Simulation summary

r²SCAN gives BiTaK<sub>2</sub>O<sub>6</sub> (Fm-3m, cubic) an electron band mass of 0.27 m0.
LDA predicts that ordered In<sub>0.5</sub>Ga<sub>0.5</sub>P (P-4m2, tetragonal) has an electron band mass of 0.07 m0. Measurements on In0.5Ga0.5P (alloy, F-43m) find an electron mass of 0.092 m_e (film, optically detected cyclotron resonance).
GGA-PBE predicts that Ga<sub>5</sub>InN<sub>6</sub> (Cm, monoclinic) (-2% biaxial strain in the (001) plane) has an electron band mass of 0.13 m0.
r²SCAN predicts that MgGaAlO<sub>4</sub> (R3m, rhombohedral) (at 9 GPa) has an electron band mass of 0.35 m0.